crystal, space group, system, theory, remark, result, measured
Sc₄Se₃S, "Pm-3m, #221", -, DFT (LDA), -, calculated bandgap energy 0.00 eV, -
TiWSi2, Pmn21, -, TM, -, V/N 14.3 Å^3/atom, -
Rh, P63/mmc, -2% biaxial strain in the (0001) plane, r²SCAN+SOC, doubtful, average Fermi velocity 4.458 10⁵ m/s, -
InAl₄P₄As, "R3m, #160", -, hybrid DFT (HSE06), -, calculated bandgap energy 1.91 eV, -
HfRuCoP₂, "I-4m2, #119", -, r²SCAN+rVV10, -, V/N 13.3 Å^3/atom, -
NaAlH₄, "Cmcm, #63", -, PET-OMat-S (machine-learned potential), -, V/N 13.4 Å^3/atom, NaAlH4 (I41/a): volume 11.92 Å³/atom (diffraction)
ZnHfO₃, "R3c, #161", uniaxial strain ε = +1.5% along [1-100], DFT-PBEsol, doubtful: two programs disagree under PBEsol, static dielectric constant κ 31.5, -
SrPdSi, "P6₃/mmc, #194", -, hybrid DFT (HSE06), -, V/N 23.8 Å^3/atom, -
Mg₂Al₃GaO₈, "Cm, #8", -, HSE06+BSE, -, 589 nm refractive index with excitonic contributions included 1.843, -
β-Mg₂P₂O₇, -, -, DD-RSH-CAM, -, calculated lowest direct band-gap energy E_dir 10.41 eV, -
Rb2CuAgZn2Se4, C2/m, -, hybrid DFT (HSE06), -, max. Γ phonon freq. (computed cell) 302.6 cm-1, -
Ga₂Al₂N₃P, "Cmm2, #35", -, DFT (r2SCAN), doubtful, hole effective mass m_h* harmonically averaged over directions 0.542 m₀, -